Computed values

An atomically thin sheet of ordered MoS₁.₅Te₀.₂₅Se₀.₂₅ (+3% in-plane biaxial strain) was studied in HSE06 hybrid DFT (remark: doubtful), where its electron affinity (EA) equals 4.7 eV.

Within DFT-LDA, alpha-germanium monosulfide (biaxial ε∥ = +2.4%, (100) plane) is found to have a directionally averaged hole effective mass (harmonic mean) of 0.402 m_0, a strain energy of 7.165 meV/atom and a mean in-plane normal stress in the tension-positive convention of 2.586 GPa. Experimentally, unstrained GeS (orthorhombic layered, Pnma) has a hole mass of 1.59 m_e (along b, 77 K, ARPES).

Ba2BiTaO6 (space group P4/mmm) was studied in LAK, where its DOS within ~0.2 eV of EF equals 0.082 states/eV per atom.

HfSnS₂Se₂ (space group Pm) was studied in PBE+D3(BJ), where its minimum first-shell distance around S equals 2.504 Å and its longest center-to-vertex distance in the S coordination polyhedron equals 2.750 Å.

AlB₅N₆ (space group P6̄2m) (uniaxially strained by -4.5% along [11̄00]) was studied in PBE+D3(BJ), where its directionally averaged hole effective mass (harmonic mean) equals 1.155 m_0, its strain energy equals 42.96 meV/atom and its axial stress under uniaxial loading (tensile positive) equals -32.75 GPa.

MgHF (space group F-43m) was studied in GGA-PBEsol, where its enthalpy of formation equals -1.8 eV per atom.

Within GGA-PBE, MoReS2Se2 (space group Pm) (+2.4% biaxial strain in the (001) plane, other dimensions held) is found to have a DOS within ~0.4 eV of EF of 0.214 states/eV per atom.

ZrTi3O8 (space group P-4m2) (-1.5% uniaxial strain along [110]) was studied in GGA-PBEsol, where its cell parameter a equals 3.814 Å, its c equals 9.920 Å, its mass per unit volume equals 4.176 g/cm^3, its average nearest-neighbor distance equals 1.959 Å, its minimum first-shell distance around Zr equals 2.006 Å and its longest center-to-vertex distance in the Zr coordination polyhedron equals 2.198 Å.

Within GGA-PBE, BaPO3 (space group P21/c) (-1.5% uniaxial strain along [100]) is found to have a me* of 1.39 m_0.

ordered MnGeSe₁.₅Te₀.₅ (space group Pm) was studied in rev-vdW-DF2, where its cell parameter a equals 3.987 Å, its cell parameter along the b axis equals 3.948 Å, its c equals 11.27 Å, its mass per unit volume equals 5.797 g/cm^3, its average nearest-neighbor distance equals 2.679 Å and its interaxial angle β in the conventional cell equals 90.54 °.

Within r2SCAN meta-GGA, TiGe (space group Fm3̄m) is found to have an elastic stiffness constant C44 of 13.94 GPa and a Hill-averaged Poisson ratio of 0.365.

Within PBE+D3(BJ), cesium bismuthide (space group Fm3̄m) (under 2 GPa) is found to have a compression modulus of 19 GPa.

BaSi2 (space group P6/mmm) was studied in TPSS, where its theoretical energy band gap equals 0.0 eV. When BaSi2 (orthorhombic) is measured, the band gap is 1.3 eV (polycrystal, resistivity vs temperature).

Within GGA-PBEsol, MgGeN2 (space group P3m1) is found to have an elastic stiffness constant C33 of 279.3 GPa, an elastic stiffness constant C44 of 54.96 GPa, a Hill-averaged Poisson ratio of 0.280, a polycrystalline longitudinal sound velocity of 7.357 km s⁻¹, a transverse acoustic velocity vT in polycrystalline form of 4.067 km s⁻¹ and an elastic Debye temperature θD of 589.8 K.

Within GGA-PBE, V4Au2Sn2Si5 (space group C2/m) is found to have an average volume per atom of 17 Å³ per atom.

Within PET-OMat-S+D3(BJ) (machine-learned potential), ordered Sn₀.₅Si₂.₅N₄ (space group Pm) is found to have a GH of 85.34 GPa, an isotropic Young's modulus in the Voigt–Reuss–Hill (VRH) scheme of 219.2 GPa, a Hill-averaged Poisson ratio of 0.284, an empirically estimated Vickers hardness of 12.89 GPa, a polycrystalline longitudinal sound velocity of 8.519 km s⁻¹ and a transverse acoustic velocity vT in polycrystalline form of 4.678 km s⁻¹.